Simulation summary

| Crystal | Symmetry | System | Method | Remark | Result | observed |
|---|---|---|---|---|---|---|
| Cu3Al2Sn | Amm2, no. 38 | with the lattice vectors of Cu3In2Sn | BEEF-vdW | - | calculated VBM–CBM gap 0.00 eV | - |
| La4In5O13 | Pbam, no. 55 | - | v2-sregTM | - | near-Fermi-level density of states (DOS, window half-width ≈ 0.4 eV) 0.105 states/eV per atom | - |
| Sr2MgH6 | P-3m1, no. 164 | - | r2SCAN | doubtful | directionally averaged hole effective mass (harmonic mean) 0.555 mₑ | - |
| Ni4B3 | Pnma | at 3 GPa | PET-OMAD-S (machine-learned potential) | - | cell volume per atom 8.1 A^3/atom | Ni4B3 (Pnma) at ambient pressure: volume 8.36 Å³/atom (diffraction) |
| HfIr5Al4 | P4/mmm | - | HSE06 | - | near-Fermi-level density of states (DOS, window half-width ≈ 0.2 eV) 0.122 states/eV per atom | - |
| TaW7 | P4/mmm, no. 123 | (100) in-plane biaxial strain of +1% | LDA | - | calculated VBM–CBM gap 0.00 eV | - |
| HfAu4 | I4/m, no. 87 | - | PBEsol | without LO-TO splitting | highest phonon wavenumber at q = 0 (without LO–TO splitting) 142 cm⁻¹ | - |
| SnZn3S2Se2 | Cmm2, no. 35 | - | MACE-MPA-0 (machine-learned potential) | - | lowest ω_opt(Γ) (< 0 if imaginary) 32.40 cm⁻¹ | - |
| Sc4Ru3Pd | Cmmm, no. 65 | - | LDA | doubtful: it includes the strain energy of another functional's geometry | formation energy per atom -0.71 eV/atom | - |
| CO2 | Cmce | - | SOGGA11 | - | calculated VBM–CBM gap 7.44 eV | - |
| Rb2FeSe2O6 | R-3m | - | r2SCAN | - | largest atomic spin magnetic moment 3.599 μB | - |
| CsRb2Ag3BiSb | R3m, no. 160 | - | PBEsol | - | cell volume per atom 33.8 A^3/atom | - |